First-principles data

## Li in Im-3m
PBE results
volume: 20 Å³/atom
measured: volume = 21.61 Å³/atom (293 K, diffraction)